DFT results

When Pb2CGe in P3m1 is calculated with PET-OMAD-S (machine-learned potential), the shear modulus (VRH average) is 16.98 GPa, the E_Hill is 45.85 GPa, the single-crystal elastic constant C11 is 66.70 GPa, the single-crystal elastic constant C12 is 40.29 GPa, the single-crystal elastic constant C13 is 39.61 GPa and the single-crystal elastic constant C33 is 91.82 GPa. We ran DFT-PBEsol on ZnCdEuP2 in P3m1 and found that its largest on-site spin moment is 6.555 Bohr magnetons. We ran DFT-PBEsol on InN in P-6m2 and found that its D_calc is 8.201 g/cm^3, its mean NN distance is 2.360 Å, its lattice constant a is 3.216 Å, its length of lattice vector c is 2.912 Å and its minimum In–neighbor distance d_min is 2.360 Å. Experimentally, InN (P63mc) has a density of 6.9 g/cm³. We ran rev-vdW-DF2 on HfGeTe4 in Cmc2_1 and found that its reciprocal of the direction-averaged inverse hole effective mass is 0.383 m_e. We ran GFN1-xTB (tight binding) on SiGe in Pmm2 (biaxially strained by +2.4% in the (001) plane) (remark: without LO-TO splitting) and found that its ω_max(Γ) is 381 1/cm. In experiments on Si0.5Ge0.5 (diamond-type random alloy, Fd-3m), the highest zone-centre phonon is 490 cm⁻¹ (film, 300 K, Raman scattering). When CoCO3 in R-3c is calculated with DFT-PBE (remark: without LO-TO splitting), the ω_max(Γ) is 1336 1/cm. We ran DFT-PBE on rock-salt InP in Fm-3m and found that its DOS within ~0.2 eV of E_F is 0.521 states/eV per atom and its mean carrier speed at the Fermi energy is 7.268 10⁵ m/s. When Sn3TiS8 in R-3m is calculated with DFT-PBEsol (remark: doubtful: it includes the strain energy of another functional's geometry), the formation energy is -0.59 eV/atom. When Zn2ScAu in Fm-3m is calculated with DFT-PBEsol (remark: without LO-TO splitting), the ω_max(Γ) is 250 1/cm. We ran DFT-PBEsol on Mo5W3N8 in P3m1 (uniaxial strain ∥ [0001]: +1.6%) and found that its DOS within ~0.4 eV of E_F is 0.387 states/eV per atom, its strain-induced change in total energy is 5.224 meV atom⁻¹ and its uniaxial stress (+ tensile, − compressive) is 10.88 GPa. We ran DFT-PBE on SnGe3C4 in C2/m and found that its total-energy difference E − E(ordered Pm) is -10.03 meV atom⁻¹. When Mo3NbC3Si in Immm (on the lattice of Ta3NbC3Si) is calculated with LAK, the DOS within ~0.2 eV of E_F is 0.724 states/eV per atom. When Ni5Co4Fe3 in P2/m ([001]–[010] shear strain: +3%) is calculated with MACE-MPA-0 (machine-learned potential), the strain-induced change in total energy is 4.168 meV atom⁻¹ and the shear stress component is 3.970 GPa. When PbSnSi6 in R3m is calculated with GFN1-xTB (tight binding), the mean atomic volume is 24.6 Å^3/atom. We ran PBEsol+U on CdZnSSe in R3m (+1% biaxial strain in the (0001) plane, other dimensions held) and found that its strain-induced change in total energy is 1.760 meV atom⁻¹ and its average in-plane stress (σ_xx + σ_yy)/2 (tensile > 0) is 1.245 GPa. We ran rev-vdW-DF2 on PbSiS4 in I-4 (pressurized to 1.5 GPa) and found that its electron effective mass m* is 0.40 m_e. When Cr2CaF10 in C2 is calculated with DFT-r2SCAN, the magnetic moment per atom is 0.00 μ_B/atom. When Mo4SSe6Te in Pm (+3% uniaxial strain along [010]) is calculated with DFT (LDA), the theoretical band gap is 0.51 eV. When orthorhombic HfPbO3 in Pbam (uniaxial strain ∥ [010]: -0.5%) is calculated with CHGNet 0.3.0 (machine-learned potential), the mean atomic volume is 14.3 Å^3/atom. Experiment gives unstrained HfPbO3 (Pbam) a volume of 14.10 Å³/atom (100 K, diffraction). We ran DFT-r2SCAN on Ni3CoSi8 in Pmmm (biaxially strained by +0.75% in the (001) plane) and found that its lattice constant a is 3.819 Å, its unit-cell parameter b is 5.355 Å, its length of lattice vector c is 7.548 Å, its D_calc is 4.946 g/cm^3, its mean NN distance is 2.305 Å and its d_min(Ni–first shell) is 2.310 Å. We ran PW91 on MnNbB2 in Amm2 (ferromagnetic) and found that its magnetic moment per atom is 0.46 μ_B/atom. We ran DFT-PBEsol on W2Hf2SrS6 in P4/mmm and found that its DOS within ~0.4 eV of E_F is 0.299 states/eV per atom. We ran DFT-PBEsol on MnHfSr2O6 in P4/mmm (uniaxial [100] strain of +4.5%, laterally clamped) (remark: not the ground state) and found that its magnetic moment per atom is 0.30 μ_B/atom. We ran rev-vdW-DF2 on GeSe in P6_3mc and found that its mean atomic volume is 28.6 Å^3/atom. Measurements on GeSe (Pnma) find a volume of 22.57 Å³/atom (diffraction). We ran DFT-r2SCAN on Pt3TeO6 in R3 and found that its mean atomic volume is 13.3 Å^3/atom. When cubic ZrPbO3 (Pmmm prior to relaxation) is calculated with DFT-PBE, the formation energy is -2.44 eV/atom. When Sn3Si2Ge5 in R3m (uniaxial strain ∥ [0001]: -0.8%) is calculated with GFN1-xTB (tight binding), the mean atomic volume is 25.9 Å^3/atom. We ran DFT-PBE on InSc3N4 in C2/m and found that its lattice constant a is 14.06 Å, its unit-cell parameter b is 3.235 Å, its length of lattice vector c is 10.65 Å, its D_calc is 5.347 g/cm^3, its mean NN distance is 2.243 Å and its lattice parameter β (conventional cell) is 128.4 deg. We ran Tersoff (force field) on zinc blende ZnO (biaxially strained by -1% in the (111) plane) and found that its mean atomic volume is 11.7 Å^3/atom. Measurements on unstrained ZnO (P63mc) find a volume of 11.90 Å³/atom (293 K, diffraction). We ran DFT (LDA) on Si in Pm-3m (at 2.5 GPa) and found that its mean atomic volume is 15.4 Å^3/atom. In the lab, Si (Fd-3m) at ambient pressure shows a volume of 20.02 Å³/atom (diffraction). When CrCd2O4 in Fmmm is calculated with DFT-PBEsol (remark: not the ground state), the largest on-site spin moment is 1.456 Bohr magnetons. We ran DFT (LDA) on NiMnCoFe in Pmmm (uniaxial strain ∥ [100]: -1%) and found that its magnetic moment per atom is 0.95 μ_B/atom. Experimentally, unstrained NiMnCoFe (fcc, Fm-3m) has a saturation moment per atom of 0.19 μB (as-cast, not at 0 K).